Q: What does PBE+U give for LuCoF6 (space group P42/mcm)?
A: The unit-cell edge length a is 4.827 angstrom and the unit cell dimension c is 8.045 angstrom.

Q: What does DFT (PBEsol) give for In<sub>5</sub>P<sub>4</sub>Sb (space group R3m) (-3% (0001) biaxial strain)?
A: The ε<sub>zz</sub> (z normal to the (0001) plane) is 2.085 %.

Q: What does SevenNet-l3i5 (machine-learned potential) give for HfTi3O8 (space group P3m1)?
A: The cell volume per atom is 26.0 Å³/atom.

Q: What does DFT (PBE) give for CrLi<sub>4</sub>MoO<sub>8</sub> (space group Amm2) (-2.4% axial strain in the [010] direction)?
A: The calculated energy gap is 2.59 eV.

Q: What does SevenNet-0 (machine-learned potential) give for PbSi5C3Ge3 (space group P3m1) (remark: doubtful: it relaxed to a cell whose proportions differ from the given one's by over 8%)?
A: The bulk elastic modulus is 79 GPa.

Task: estimate the hybrid DFT (HSE06) result for N<sub>3</sub>Sc<sub>2</sub>Y (space group C2/m) (C2/m-ordered, unlike-pair fraction 44%).
Answer: calculated energy gap 0.93 eV

Task: estimate the HSEsol result for Fe<sub>4</sub>O<sub>12</sub>SeTe (space group Cmmm).
Answer: net magnetization 0.22 μB per atom

Task: estimate the PET-OMat-S+D3(BJ) (machine-learned potential) result for zirconium silicon telluride (space group P4/nmm) (-0.5% (100) biaxial strain).
Answer: lowest zone-center optical phonon frequency (negative if imaginary) 104.3 cm-1

Experiment gives unstrained AgZn (Pm-3m) a C11 of 101.9 GPa (ultrasonic pulse-echo data of Matsuo 1980) and a C44 of 54.8 GPa (ultrasonic pulse-echo data of Matsuo 1980).
Task: estimate the PET-OMat-S (machine-learned potential) result for AgZn (space group Pm-3m) (cell parameters taken from AgCd).
Answer: VRH shear modulus G 7.22 GPa, Young's modulus (Voigt–Reuss–Hill average) 19.83 GPa, elastic stiffness constant C<sub>11</sub> 26.91 GPa, elastic stiffness constant C<sub>12</sub> 25.52 GPa, elastic stiffness constant C<sub>44</sub> 20.83 GPa and VRH Poisson's ratio 0.373

Task: estimate the PET-OMat-S (machine-learned potential) result for AsGaLuP (space group Pmm2) (-0.8% (010) biaxial strain).
Answer: lowest zone-center optical phonon frequency (negative if imaginary) 54.82 cm-1

Task: estimate the r²SCAN+rVV10 result for GaN<sub>6</sub>Sc<sub>4</sub>Y (space group Cmmm) (+1.6% (010) biaxial strain).
Answer: calculated energy gap 0.60 eV

Task: estimate the GFN1-xTB (tight binding) result for Si<sub>3</sub>Sn<sub>5</sub> (space group P-43m).
Answer: cell volume per atom 28.9 Å³/atom

Task: estimate the DFT (PBEsol) result for ZrOSe (space group I-4m2).
Answer: cell volume per atom 19.8 Å³/atom

Task: estimate the DFT (PBEsol) result for AlBi2TiO6 (space group R-3, No. 148) (biaxially strained by +2.4% in the (0001) plane).
Answer: cell volume per atom 11.8 Å³/atom

Q: What does DFT (PBE) give for CsLiClI (space group R3m)?
A: The effective mass of electrons is 0.40 m0.

Task: estimate the DFT (PBEsol) result for GeSi<sub>2</sub> (space group C2/m).
Answer: calculated direct gap E<sub>g</sub>,dir 0.529 eV